First-principles data

cubic WO3 by DFT-r2SCAN => volume 14 Å^3/atom [lab value: WO3 (P21/c): volume 13.22 Å³/atom (diffraction)]
PtPdSi2 (space group No. 26), (001) plane strained biaxially by +2% by PET-OMat-S (machine-learned potential) => volume 15 Å^3/atom
Li2LaSn (space group No. 225) by MACE-MPA-0 (machine-learned potential) => volume 21 Å^3/atom
La2TaNbO8 (space group P2) by DFT-PBEsol => volume 14 Å^3/atom
Ba2ZrSnSe6 (space group No. 123) by SevenNet-l3i5 (machine-learned potential) => volume 30 Å^3/atom
Rh2NiSn (space group No. 225) by DFT-PBEsol => volume 14 Å^3/atom [lab value: volume 14.44 Å³/atom (diffraction)]
GeWO5 (space group Pmma), +1% uniaxial strain along [100] by MACE-MPA-0 (machine-learned potential) => volume 11 Å^3/atom
Ni2P (space group P-62m) by SevenNet-0 (machine-learned potential) => volume 11 Å^3/atom [lab value: volume 11.17 Å³/atom (diffraction)]
LaPdInO4 (space group No. 107) by DFT-PBE => volume 14 Å^3/atom
LiBiI4 (space group Imma), +0.5% biaxial strain in the (001) plane by DFT-r2SCAN => volume 39 Å^3/atom
CaRu2TiO6 (space group No. 155) by DFT-PBE => volume 11 Å^3/atom
KI (space group No. 225) by rSCAN => volume 44 Å^3/atom [lab value: volume 43.78 Å³/atom (diffraction)]